Simulation summary

Task: estimate the MACE-MPA-0 (machine-learned potential) result for calcite-type FeBO3 [R-3c, no. 167] (remark: not the ground state; without LO-TO splitting).
Answer: highest optical phonon frequency at Γ 1101 cm⁻¹

Q: What does PBE give for HgTe [F-43m] (remark: without LO-TO splitting)?
A: The highest optical phonon frequency at Γ is 98 cm⁻¹.
Measurements on HgTe (zinc blende, F-43m) find a highest zone-centre phonon of 116 cm⁻¹ (film, 1.5 K, resonant Raman scattering).

Task: estimate the SevenNet-0 (machine-learned potential) result for rhombohedral K3Cu3As2 [R-3m, no. 166] (+1.5% biaxial strain in the (0001) plane).
Answer: strain-induced change in total energy 1.167 meV atom⁻¹ and average in-plane stress (σxx + σyy)/2 (tensile > 0) 0.488 GPa

Q: What does PET-MAD-S 1.6+D3(BJ) (machine-learned potential) give for 1T-HfSe2 [P-3m1, no. 164] (-0.8% uniaxial strain along [11-20])?
A: The average volume per atom is 25.0 Å^3/atom.

Task: estimate the PET-OMat-S (machine-learned potential) result for trigonal Ca2SbCl [P3m1, no. 156].
Answer: formation energy per atom -1.54 eV/atom

Task: estimate the r²SCAN result for TaNbCN [P3m1] (+1.2% uniaxial strain along [0001]).
Answer: electronic density of states near the Fermi level (within about 0.2 eV) 0.509 states/eV per atom, average band velocity magnitude at EF 3.805 10⁵ m/s, strain-induced change in total energy 3.839 meV atom⁻¹ and σ (uniaxial, tension positive) 9.141 GPa

Q: What does PBE give for a sheet of WTe2?
A: The valence band maximum below the vacuum level is 4.65 eV.

Task: estimate the SevenNet-0 (machine-learned potential) result for orthorhombic ordered Ca0.5Sr0.5RuO3 [Imm2, no. 44].
Answer: minimum optical phonon frequency ω_min at the Γ point (imaginary modes negative) 43.25 cm⁻¹

Task: estimate the LAK result for rhombohedral ordered Hf0.75Ti0.25N [R-3m, no. 166] (remark: doubtful: it includes the strain energy of another functional's geometry).
Answer: formation energy per atom -1.78 eV/atom

Q: What does LDA give for orthorhombic ordered Sn0.375Si0.625 [Cmm2, no. 35] (on the lattice of Ge3Si5)?
A: The electronic density of states near the Fermi level (within about 0.2 eV) is 0.059 states/eV per atom.

Q: What does Tersoff (force field) give for hexagonal-diamond Ge [P63/mmc, no. 194] (+3% uniaxial strain along [11-20])?
A: The strain-induced change in total energy is 8.886 meV atom⁻¹ and the σ (uniaxial, tension positive) is 4.171 GPa.

Q: What does revPBE+D3(BJ) give for Na3Ag2F5 [R-3m]?
A: The average volume per atom is 13.7 Å^3/atom.

Task: estimate the PET-OMat-S (machine-learned potential) result for cubic CoFe [Pm-3m, no. 221].
Answer: GH 78.63 GPa, polycrystalline Young's modulus (Hill) 205.7 GPa, elastic stiffness c11 232.4 GPa, elastic stiffness c12 151.6 GPa, elastic stiffness c44 122.5 GPa and Poisson's ratio (Voigt–Reuss–Hill average) 0.308

Task: estimate the vdW-DF-cx result for monoclinic Pb3Hg2S5 [C2/m, no. 12].
Answer: average volume per atom 24.0 Å^3/atom

Q: What does PBEsol give for Ag3SCl [R3] (remark: doubtful)?
A: The directionally averaged hole effective mass (harmonic mean) is 2.469 m0.

Task: estimate the PBEsol result for AlMoN2 [P-3m1] (on the lattice of VMoN2).
Answer: electronic density of states near the Fermi level (within about 0.2 eV) 0.270 states/eV per atom and average band velocity magnitude at EF 6.163 10⁵ m/s

Q: What does PBEsol give for trigonal Ti4Al2CN [P-3m1, no. 164] (-1% uniaxial strain along [1-100])?
A: The lattice parameter a is 2.983 Å, the lattice constant c is 13.60 Å, the theoretical density is 4.277 g cm⁻³, the mean NN distance is 2.257 Å, the shortest Ti nearest-neighbour distance is 2.062 Å and the maximum first-shell bond length around titanium is 2.081 Å.
When unstrained Ti2AlC0.5N0.5 (alloy, 211 MAX phase, P63/mmc) is measured, the density is 4.2 g/cm³.

Q: What does SevenNet-0 (machine-learned potential) give for monoclinic ordered In0.5Al1.5O3 [Cm, no. 8]?
A: The bulk elastic modulus is 154 GPa.

Task: estimate the PBE result for rock-salt CsBr [Fm-3m] (-4.5% biaxial strain in the (001) plane, other dimensions held).
Answer: strain-induced change in total energy 21.52 meV atom⁻¹ and average in-plane stress (σxx + σyy)/2 (tensile > 0) -1.765 GPa

Task: estimate the PBEsol result for tetragonal BaCaVO4 [I4mm, no. 107].
Answer: formation energy per atom -2.82 eV/atom

Task: estimate the PBE result for monoclinic ordered In0.2Ga0.4Al0.4As [Cm, no. 8] (+2% biaxial strain in the (001) plane).
Answer: CBM effective mass 0.03 m0

Q: What does PBEsol give for tetragonal PbFeO2 [P4/mmm, no. 123]?
A: The average volume per atom is 13.7 Å^3/atom.

Task: estimate the SevenNet-l3i5+D3(BJ) (machine-learned potential) result for zinc-blende HfC [F-43m] (-1.2% uniaxial strain along [111]).
Answer: average volume per atom 15.7 Å^3/atom

Q: What does LDA give for orthorhombic VWO5 [Pmn21, no. 31] (-2.4% biaxial strain in the (001) plane)?
A: The magnetization M is 0.11 Bohr magnetons per atom.

Q: What does PBEsol give for trigonal ordered Hg0.5Zn0.5Se0.5Te0.5 [P3m1, no. 156]?
A: The lattice parameter a is 4.309 Å, the lattice constant c is 7.060 Å, the theoretical density is 6.912 g cm⁻³, the mean NN distance is 2.546 Å, the shortest Zn nearest-neighbour distance is 2.442 Å and the maximum first-shell bond length around zinc is 2.634 Å.

Q: What does PBE+U give for double perovskite Bi2CrFeO6?
A: The lattice parameter a is 5.609 Å and the lattice constant c is 13.96 Å.

Task: estimate the PBE result for orthorhombic ordered Sn0.75Si0.25O2 [Immm, no. 71].
Answer: average volume per atom 11.4 Å^3/atom

Q: What does MS2 give for orthorhombic ordered Ge0.25Si0.75 [Pmc21, no. 26] (+4.5% shear strain between [001] and [100])?
A: The computed smallest direct gap is 0.757 eV.

Task: estimate the PBEsol result for spinel CoNi2S4 [Fd-3m, no. 227] (-2.4% biaxial strain in the (001) plane).
Answer: average volume per atom 13.7 Å^3/atom

Q: What does PBEsol give for TiBiRu2O6 [R3] (+3% biaxial strain in the (11-20) plane, other dimensions held)?
A: The electronic density of states near the Fermi level (within about 0.2 eV) is 0.539 states/eV per atom, the spin polarisation in the vicinity of the Fermi level is -65.67 %, the highest spin moment of any atom is 0.518 Bohr magnetons, the strain-induced change in total energy is 25.68 meV atom⁻¹ and the average in-plane stress (σxx + σyy)/2 (tensile > 0) is 11.55 GPa.

Q: What does HSE06@PBE give for a two-dimensional crystal of SnBiSbTe4?
A: The valence band maximum below the vacuum level is 5.13 eV.

Task: estimate the r²SCAN result for trigonal YScLa2O6 [P-3m1, no. 164].
Answer: computed smallest direct gap 2.476 eV